Simulation summary

r2SCAN meta-GGA gives TiSi2C3 (Pmm2) a computed lowest direct bandgap of 1.712 eV.
DFT (PBEsol) gives LaCu4Pd intermetallic (F-43m) a directionally averaged bare plasma frequency of 4.154 eV, a bulk resistivity × MFP, directional mean of 12.38 10⁻¹⁶ Ω m², a Poisson's ratio (Hill) of 0.337, a longitudinal sound velocity v_l (polycrystalline) of 4.463 km/s, a speed of sound (shear waves, polycrystal) of 2.213 km/s and a Debye temperature from elastic wave velocities of 300.0 K.
MACE-MPA-0 (machine-learned potential) predicts that Zr2PdNiZn2In2 (P-4m2) has an E_form of -0.38 eV/atom.
DFT (PBEsol) gives the cadmium magnesium zinc selenide Cd2Mg3ZnSe6 (P1) a ρ of 4.439 g cm⁻³, an average nearest-neighbor distance of 2.523 Å, a cell parameter a of 7.260 Å, a b lattice parameter of 7.260 Å, a c-axis lattice parameter of 7.264 Å and a Se-site bond length averaged over the 4 nearest neighbours of 2.570 Å.
HSE06 hybrid DFT gives Hf2Mn3Ir intermetallic (R-3m) (-1% (11-20) biaxial strain) (remark: not the ground state) a computed band-gap energy of 0.00 eV.
DFT (PBEsol) gives NbCoGa2 intermetallic (P4/mmm) (uniaxial strain ε = -1% along [100]) (remark: without LO-TO splitting) a highest-frequency Γ mode without LO–TO splitting of 255 cm⁻¹.
DFT-LDA predicts that La2Al2Te (R-3m) has a cell volume per atom of 27.2 Å³ per atom.
r²SCAN+SOC predicts that SnPbGe7Si (Cm) has an E_form of 0.09 eV/atom.
SG4 predicts that BaAsF (Cmcm) (-2% (001) biaxial strain) has an elastic strain energy of 6.818 meV per atom and an average in-plane stress (tensile positive) of -2.239 GPa.
DFT (PBEsol) predicts that CaAgI2Br (C2) (remark: without LO-TO splitting) has a highest-frequency Γ mode without LO–TO splitting of 187 cm⁻¹.
SCAN predicts that BaBe2As2 (I4/mmm) has a computed band-gap energy of 0.38 eV.
HSE06 hybrid DFT gives Fe2Pd4CuPt intermetallic (Cmmm) (pressure: 16 GPa) a lowest optical-branch frequency at the BZ center (negative for an imaginary mode) of 48.65 cm⁻¹.
r²SCAN+SOC gives the vanadium ruthenium germanide V5RuGe2 (P-4m2) a cell volume per atom of 13.2 Å³ per atom.
HSE12s predicts that the rhodium bismuth selenide RhBiSe (P213) (pressure: 10 GPa) has a lowest optical-branch frequency at the BZ center (negative for an imaginary mode) of 86.54 cm⁻¹.
HISS gives Mo2PtAu intermetallic (Cmmm) a computed band-gap energy of 0.00 eV.
MACE-MPA-0 (machine-learned potential) predicts that CaMgSeS (Amm2) (-1.2% uniaxial strain along [010]) has a lowest optical-branch frequency at the BZ center (negative for an imaginary mode) of -134.0 cm⁻¹.
Experiment gives unstrained Ga0.2In0.8Sb (alloy, F-43m) a band gap of 0.23 eV (polycrystal, 300 K, electrical and optical). TPSSh predicts that the indium gallium antimonide In4GaSb5 (Imm2) (-2.4% (001) biaxial strain) has a computed lowest direct bandgap of 0.201 eV.
rVV10 predicts that PbAt2 (P63mc) (uniaxial strain ε = -1.2% along [11-20]) (remark: doubtful: the cell may not be fully relaxed) has a lowest optical-branch frequency at the BZ center (negative for an imaginary mode) of 14.91 cm⁻¹.
DFT (PBEsol) predicts that CoAl2 intermetallic (I4/mmm) (using the RuAl2 cell parameters) has a N(E) within ~0.2 eV of E_F of 0.589 states/eV per atom and an average v_F of 2.772 10⁵ m/s.
HSE06 hybrid DFT predicts that Mn5SbTe2 (I4/mmm) has a computed band-gap energy of 0.00 eV.
HSE06 hybrid DFT predicts that the magnesium mercury oxide Mg2HgO3 (Cmcm) (remark: doubtful: it includes the strain energy of another functional's geometry) has an E_form of -1.76 eV/atom.
DFT (PBEsol) gives the zirconium titanium cobalt selenide Zr3Ti3CoSe2 (P-62m) a N(E) within ~0.2 eV of E_F of 0.743 states/eV per atom, a G_VRH of 79.60 GPa, an E_Hill of 201.9 GPa, an elastic stiffness constant C11 of 235.4 GPa, an elastic stiffness constant C12 of 90.50 GPa and an elastic stiffness constant C13 of 105.4 GPa.
When unstrained BiSBr (Pnma) is measured, the volume is 26.00 Å³/atom (diffraction). HSE06+D3 gives BiSBr (P21/m) (+0.8% (100) biaxial strain) a cell volume per atom of 31.2 Å³ per atom.
r2SCAN meta-GGA gives the silver indium antimonide AgInSb (Fmmm) (remark: doubtful: it relaxed to a cell whose proportions differ from the given one's by over 8%) a cell volume per atom of 24.1 Å³ per atom.